## Li2ZnTiO4 (P2/m)
HSE06 results
calculated minimum vertical gap between the valence and conduction bands: 3.46 eV
crystallographic density D_x: 4.34 g/cm^3
formation energy ΔE_cp relative to the most competing phases: 87 meV per atom

## K2BaO2 (I-42d)
HSE06 results
calculated minimum vertical gap between the valence and conduction bands: 2.99 eV
crystallographic density D_x: 3.56 g/cm^3
formation energy ΔE_cp relative to the most competing phases: 40 meV per atom

## CsAu3S2 (P-3m1)
HSE06 results
calculated minimum vertical gap between the valence and conduction bands: 3.05 eV

## Ba2HgCdTe4 (I-42m, No. 121)
HSE06 results
calculated minimum vertical gap between the valence and conduction bands: 1.76 eV

## Ba3P14 (P-1)
r2SCAN+rVV10 results
calculated minimum vertical gap between the valence and conduction bands: 1.69 eV

## Tl4PbSe3 (P4/ncc, No. 130)
HSE06 results
calculated minimum vertical gap between the valence and conduction bands: 0.38 eV
observed: band gap 0.34 eV (tetragonal, single crystal, ellipsometry / UV-vis diffuse reflectance)

## Li2HfTeO6 (R3, No. 146)
HSE06 results
calculated minimum vertical gap between the valence and conduction bands: 5.63 eV

## CuZnGaS3 (C2221, No. 20)
HSE06 results
calculated minimum vertical gap between the valence and conduction bands: 2.38 eV

## SrAlGeCl (P3m1, No. 156)
HSE06 results
calculated minimum vertical gap between the valence and conduction bands: 1.94 eV
crystallographic density D_x: 3.46 g/cm^3
formation energy ΔE_cp relative to the most competing phases: 209 meV per atom

## LiNbVO3 (P63mc, No. 186)
HSE06 results
calculated minimum vertical gap between the valence and conduction bands: 1.27 eV

## Cs3Bi (Fm-3m)
HSE06 results
calculated minimum vertical gap between the valence and conduction bands: 1.19 eV

## SnS (Ama2, No. 40)
HSE06 results
calculated minimum vertical gap between the valence and conduction bands: 1.35 eV
observed: SnS (Pnma): smallest direct gap 1.23 eV (20 K, photoreflectance)

## SrCaPb (F-43m)
HSE06 results
calculated minimum vertical gap between the valence and conduction bands: 1.04 eV

## K2NiSb2 (Cmcm, No. 63)
HSE06 results
calculated minimum vertical gap between the valence and conduction bands: 1.22 eV

## CuAuI4 (P42/mcm, No. 132)
HSE06 results
calculated minimum vertical gap between the valence and conduction bands: 0.56 eV

## Sr2FeF6 (Cmce, No. 64)
PBE results
calculated minimum vertical gap between the valence and conduction bands: 0.78 eV